RbCO2Cl (C2/m, #12) / DD-RSH-CAM with spin-orbit coupling / calculated VBM–CBM gap: 8.77 eV
Na2Sr2Pd (I4/mmm) / DFT (r2SCAN) / energy width ΔE of the transparent range above the lowest plasmon resonance: 0.00 eV / width of the photon-energy interval showing hyperbolic behaviour: 0.00 eV / chroma C*: 16 / lightness index L*: 87 / red–green coordinate a*: -2 / CIE 1976 colour parameter b*: 16
SrZrV2O8 (I-4), temperature: 300 / Boltzmann equation in PET-OMat (on a structure that the potential relaxed and DFT didn't) / mean lattice thermal conductivity κL at 300 K (BTE, machine learning potential): 1.80 W/m·K / lattice contribution to the thermal conductivity at 300 K, maximum over all directions (Boltzmann transport, machine-learnt potential): 2.00 W/m·K / lattice thermal conductivity along the least conductive direction at 300 K (BTE, machine-learned potential): 1.40 W/m·K / max/min LTC anisotropy at 300 K (MLIP-BTE): 1.40 / directionally averaged lattice thermal conductivity κL of the isotopically pure crystal at 300 K from the phonon BTE with an ML potential: 1.80 W/m·K / MLIP-BTE average phonon linewidth normalized by frequency at 300 K: 6.2 %
ZrTi4Tc3 intermetallic (P4/mmm, #123) / DFT (r2SCAN) (remark: the magnetic order is undecided) / maximum local magnetic moment: 0.49 μB / μ0M: 0.20 T / magnitude of the spin polarization at the Fermi level: 17 % / energy by which FM order is favored over the best competing order: 3 meV per magnetic atom
cesium gallium telluride CsGaTe2 (C2/c, #15) / DD-r2SCANH with spin-orbit coupling / smallest vertical gap relative to the band gap Eg, both from DD-r2SCANH: 0.35 eV
Li3PdAg2 intermetallic (P-3m1, #164) / a learned potential, quasi-harmonic to first order, on a structure that the potential relaxed and DFT didn't / average linear thermal expansion coefficient at 300 K (machine-learning potential): 30.9 ×10⁻⁶ K⁻¹ / mean Grüneisen constant at 300 K using a machine-learned force field: 1.98 / thermal pressure coefficient αK_T at 300 K (MLIP): 5.03 MPa/K / axial thermal expansivity along a at T = 300 K using a machine-learned force field: 30.6 ×10⁻⁶ K⁻¹ / αb (300 K, MLIP): 30.6 ×10⁻⁶ K⁻¹ / MLIP-predicted c-axis CTE at 300 K: 31.5 ×10⁻⁶ K⁻¹
Na4Si5O12 (Ima2, #46) / DFT (r2SCAN) / high-frequency dielectric constant: 2.26
SrCu4Sn2 intermetallic (I4/mcm, #140) / DFT (r2SCAN) / magnetic moment: 0.00 Bohr magnetons per atom
CoRuS4 (P21/c) / DFT (r2SCAN) / mass density: 5.47 g/cm^3 / E_hull (compound itself excluded from the hull): 15 meV atom⁻¹ / cohesive energy per atom: 4.37 eV atom⁻¹ / DOS at the Fermi level: 0.18 per eV per atom
NaBF4 (I-42m, #121) / DFT (r2SCAN) / average volume per atom: 11.5 Å³/atom; vs experiment: NaBF4 (Cmcm): volume = 12.11 Å³/atom (diffraction)
V2Ta Laves phase (Fd-3m, #227) / DFT (r2SCAN) / r2SCAN square-wire resistivity ρ (w = 8 nm, T = 300 K): 125.8 μΩ cm
YbCu4Cd intermetallic (F-43m, #216) / DFT (r2SCAN) / mass density: 9.89 g/cm^3 / E_hull (compound itself excluded from the hull): -29 meV atom⁻¹ / cohesive energy per atom: 3.32 eV atom⁻¹ / DOS at the Fermi level: 0.72 per eV per atom
Hf3IrAu2Al3 (P-62m), compare: elements / BEEF-vdW / formation energy calculated with the BEEF-vdW functional: -0.665 eV atom⁻¹ / σ(ΔEf) over the BEEF-vdW ensemble: 0.158 eV atom⁻¹
CuAu-ordered In0.5Ga0.5P / r2SCAN+rVV10 / formation energy per atom: -0.41 eV atom⁻¹
Sc3W2NiSi3 (Amm2) / DFT-PBE / mass density: 7.28 g/cm^3 / E_hull (compound itself excluded from the hull): 133 meV atom⁻¹ / cohesive energy per atom: 5.83 eV atom⁻¹ / DOS at the Fermi level: 0.76 per eV per atom
CsAuS (Cmcm), carriers: holes / PBEsol, with HSE06's band energies / hole mobility along the highest-mobility axis (full matrix elements): 12 cm2/V·s / weighted hole mobility μ(m*_DOS/me)^(3/2): 12 cm2/V·s / momentum scattering time of holes: 5 fs / magnitude of the thermoelectric power α for hole doping of 10¹⁸ cm⁻³ within that model: 530 uV/K / acoustic-phonon contribution to the hole resistivity, to the nearest 5%: 0.0 % / hole DOS effective mass from the HSE06 band structure: 1.32 m₀
yttrium carbide Y5C3 (R-3m, #166) / r2SCAN+rVV10 / fraction of incident solar radiation absorbed by a flat surface: 62 % / negative of the ratio of the real to the imaginary part of the permittivity at 633 nm: 0.00 / spectral reflectance at 633 nm: 39 % / T_vis (daylight, 10 nm thick film): 37 % / ΔR between polarizations at 633 nm: 10 points / ⟨ε2^inter⟩ (λ = 800–2500 nm): 11.0
copper zinc chloride Cu2ZnCl4 (I-42m, #121) / r2SCAN+rVV10 / frequency of the lowest Γ-point optical mode: 54 cm^-1 / maximum phonon frequency ω_max at Γ (with NAC): 300 cm^-1 / average polar-mode frequency ⟨ω⟩: 101 cm^-1
zirconium vanadium germanide ZrVGe (I4/mmm, #139) / DFT (r2SCAN) / mass density: 7.04 g/cm^3
Ta3Ca2Sr2KS12 (I-42d, #122) / hybrid DFT (HSE06) / calculated smallest direct gap: 3.40 eV
Mg2AlSi3 (P4/mmm), wavelength: 250, thickness: 10 / DFT-PBEsol / chroma C*: 4 / fraction of incident solar radiation absorbed by a flat surface: 18 % / visible light transmittance of a 10 nm thick film: 13 % / width of the photon-energy interval showing hyperbolic behaviour: 0.19 eV
K2NaI3O9 (P3c1, #158) / r2SCAN, of the electrons alone, at long wavelengths / refraction index: 1.793 / birefringence Δn: 0.109
SmRhP (I41md) / DFT-PBEsol / isochoric thermal pressure coefficient γV at 300 K calculated with PBEsol: 3.25 MPa/K
NaYTe2 (R-3m) / DFT (r2SCAN) / me*: 0.50 m₀
Ge2TeI2 (R-3m) / hybrid DFT (HSE06) / calculated smallest direct gap: 1.64 eV / bandgap calculated with spin–orbit coupling (SOC): 1.39 eV
half-Heusler LiMgBi (F-43m) / r2SCAN+rVV10 / static relative permittivity: 14.3
PSBr (P2_1/c, #14) / hybrid DFT (HSE06) / calculated smallest direct gap: 3.31 eV
MgGeO3 (R32, #155) / DD-r2SCANH with spin-orbit coupling / smallest vertical gap relative to the band gap Eg, both from DD-r2SCANH: 0.07 eV
Hg2RhSeF5 (Cm) / r2SCAN+D4 / magnetic moment: 0.00 Bohr magnetons per atom
rubidium titanium fluoride Rb2TiF6 (P-3m1, #164) / hybrid DFT (HSE06) / calculated smallest direct gap: 7.22 eV
barium lead titanium oxide BaPb3Ti4O12 (I4mm, #107), temperature: 300, bands: hse06, carriers: holes, doping: 19 / AMSET (r2SCAN's bands fitted to HSE06's, with spin-orbit coupling) / p-type Seebeck coefficient S (10¹⁹ cm⁻³, 300 K, AMSET): 185 uV/K / AMSET power factor S²σ at optimal hole doping at 300 K: 4.2 μW/(cm K²) / dimensionless figure of merit at 300 K, optimized over hole concentration, for an assumed phonon thermal conductivity: 0.11
SnMoO4 (I41/a) / DFT (r2SCAN) / average volume per atom: 14.2 Å³/atom